According to r2SCAN+D3(BJ), C14H16Cl2N2O6 in P-1 (at 0.5 GPa) has a volume of 9.1 Å³/atom. In experiments on C14H16Cl2N2O6 (P-1) at ambient pressure, the volume is 9.91 Å³/atom (180 K, diffraction).
According to rVV10, C10H6As4O4 in Fmmm (-2.4% biaxial strain in the (001) plane) has a volume of 14.4 Å³/atom.
At the SOGGA11 level, tetragonal TiCaO3 (uniaxially strained by +0.75% along [110]) shows a volume of 11.6 Å³/atom. Experiment gives unstrained TiCaO3 (I4/mcm) a volume of 11.76 Å³/atom (298 K, diffraction).
According to GGA-PBEsol, TiHfSiGe in P21/m has a volume of 16.2 Å³/atom.
At the DFT-LDA level, AlGaCuPt in F-43m shows a volume of 13.4 Å³/atom.
According to BEEF-vdW, Sb4TeSe3Cl4 in P3m1 has a volume of 32.4 Å³/atom.
According to r²SCAN, Cu10Au2In3Bi in Pmmm has a volume of 15.2 Å³/atom.
At the GGA-PBEsol level, Ni3Pt2Co2 in R-3m (uniaxially strained by -2.4% along [1-100]) shows a volume of 12.0 Å³/atom.
At the GGA-PBEsol level, Sb4Te3 in R-3m shows a volume of 31.0 Å³/atom.
According to r²SCAN, AlBa3O4F in I4/mcm has a volume of 16.7 Å³/atom.
According to PET-OMat-S (machine-learned potential), CoFe in Cmme has a volume of 11.4 Å³/atom. When CoFe (Pm-3m) is measured, the volume is 11.66 Å³/atom (diffraction).
At the PET-OMAD-S (machine-learned potential) level, AlCu3Nb in Cmcm (uniaxially strained by +0.75% along [001]) shows a volume of 13.3 Å³/atom.
At the GFN1-xTB (tight binding) level, Mo3TaSe8 in P-6m2 (-0.8% (0001) biaxial strain) (remark: doubtful: it relaxed to a cell whose proportions differ from the given one's by over 8%) shows a volume of 19.5 Å³/atom.
According to vdW-DF3-opt1, CO2 in P42/mnm (pressure: 2 GPa) has a volume of 11.8 Å³/atom. When CO2 (Pa-3) at ambient pressure is measured, the volume is 14.82 Å³/atom (150 K, diffraction).
According to r²SCAN, Ni2PtCo3 in P2/m has a volume of 11.7 Å³/atom.
According to SG4, Al2LiAgTe4 in I-4 has a volume of 29.5 Å³/atom.